Computed values

hexagonal MoTaSe4 [P-6m2], -2.25% biaxial strain in the (0001) plane by DFT-LDA -> DOS within ~0.2 eV of EF 0.461 states/eV per atom
BiSb3Se6, nanosheet, +1.5% biaxial strain in its plane by revPBE -> electron affinity χ 4.95 eV
hexagonal Pb2RbAsBr2 [P-6m2] by rev-vdW-DF2 -> elastic stiffness constant C33 55.48 GPa, elastic stiffness constant C44 18.06 GPa, Poisson's ratio (Voigt–Reuss–Hill average) 0.305, longitudinal wave speed cL in a polycrystal 2.750 km s⁻¹, transverse elastic wave velocity in the polycrystal 1.456 km s⁻¹, Debye temperature derived from elastic moduli 148.6 K
Sb2GaAs3 [P3m1], on the lattice of In2GaAs3 by GGA-PBEsol -> mean nearest-neighbor separation 2.570 Å, ⟨dNN⟩ (Sb site, 4-fold coordination) 2.673 Å
InAl5Te3Se3, nanosheet, +2% biaxial strain in its plane by r²SCAN -> mean nearest-neighbor separation 2.554 Å, height difference Δz between the highest and lowest atoms 5.143 Å, minimum distance from Te to its nearest neighbors 2.663 Å, longest Te–neighbour distance in the first coordination sphere 2.707 Å
monoclinic ZrGeO4 [C2/m] by GGA-PBEsol -> formation energy -2.52 eV per atom
monoclinic WHfO5 [Pm], +1.5% biaxial strain in the (100) plane, other dimensions held by GGA-PBE -> mean nearest-neighbor separation 1.918 Å, minimum distance from O to its nearest neighbors 1.808 Å, longest O–neighbour distance in the first coordination sphere 2.187 Å
HfSeTe [P-6m2], on the lattice of MoSeTe by rev-vdW-DF2 -> mean nearest-neighbor separation 2.753 Å, ⟨dNN⟩ (Hf site, 6-fold coordination) 2.753 Å
tetragonal Sb2Ba2CuO6 [I4/mmm] by MACE-MPA-0 (machine-learned potential) (remark: without LO-TO splitting) -> highest optical phonon frequency at Γ 692 cm⁻¹
Cu [Fm-3m] by revTPSS -> DOS within ~0.2 eV of EF 0.292 states/eV per atom, ⟨vF⟩ 11.05 10⁵ m/s
orthorhombic Na2Si2Se5 [Cmcm], -1.5% biaxial strain in the (100) plane by GGA-PBEsol -> directional harmonic mean hole mass ⟨1/mh*⟩⁻¹ 0.780 m_e, ΔE vs. the undeformed cell 1.349 meV/atom, mean in-plane stress (negative in compression) -0.442 GPa
tetragonal ordered PbZr0.5Hf0.5O3 [P4mm] by MACE-MPA-0 (machine-learned potential) (remark: without LO-TO splitting) -> highest optical phonon frequency at Γ 726 cm⁻¹
halite (NaCl), -1% uniaxial strain along [001] by GGA-PBEsol -> crystallographic density Dx 2.232 g/cm^3, mean nearest-neighbor separation 2.769 Å, minimum distance from Cl to its nearest neighbors 2.769 Å, longest Cl–neighbour distance in the first coordination sphere 2.802 Å, average lateral strain 0.170 %; vs experiment: unstrained NaCl (halite, Fm-3m): density 2.2 g/cm³
ordered Sn0.5Ge0.5STe0.25Se0.75, nanosheet, +0.8% biaxial strain in its plane by HSE03 -> vacuum work function 5.71 eV
hexagonal PVC2 [P63mc] by GGA-PBE -> DOS within ~0.2 eV of EF 0.650 states/eV per atom
bcc Fe [Im-3m] by r²SCAN -> elastic stiffness constant C12 154.7 GPa, elastic stiffness constant C44 99.90 GPa, maximum site-projected spin moment 2.692 μB; vs experiment: C12 140 GPa (α, 298 K), C44 118 GPa (single crystal, 300 K), ordered moment 2.18 μB (for Fe, spin moment, 3d plus 4s, neutron diffraction)
MgZn2O3 [P3m1], -0.75% biaxial strain in the (10-10) plane by PET-OMat-S (machine-learned potential) -> cell volume per atom 12.3 Å^3/atom
orthorhombic PtCr2FeO6 [Cmmm] by PBE+U -> cell volume per atom 11.1 Å^3/atom
cubic CaB6 [Pm-3m] by DFT-LDA -> cell volume per atom 9.8 Å^3/atom; vs experiment: volume 10.21 Å³/atom (diffraction)
zinc-blende GaN, +0.8% uniaxial strain along [001] by revPBE+D3 -> cell volume per atom 12.0 Å^3/atom; vs experiment: unstrained GaN (P63mc): volume 11.52 Å³/atom (diffraction)
cubic HgGa [P213] by GGA-PBE -> cell volume per atom 23.3 Å^3/atom
rhombohedral ordered ZnSn0.5Ge0.5O3 [R3], -1.5% biaxial strain in the (0001) plane by GGA-PBE -> perpendicular strain ε⊥ along the (0001) normal 1.281 %
monoclinic ordered Ba0.5Ca0.5ZrO3 [Pm] by MACE-MPA-0 (machine-learned potential) (remark: doubtful) -> bulk modulus B 128 GPa
rhombohedral AlGa2ScO6 [R3], -1.5% biaxial strain in the (0001) plane by GGA-PBE (remark: doubtful) -> directional harmonic mean hole mass ⟨1/mh*⟩⁻¹ 2.000 m_e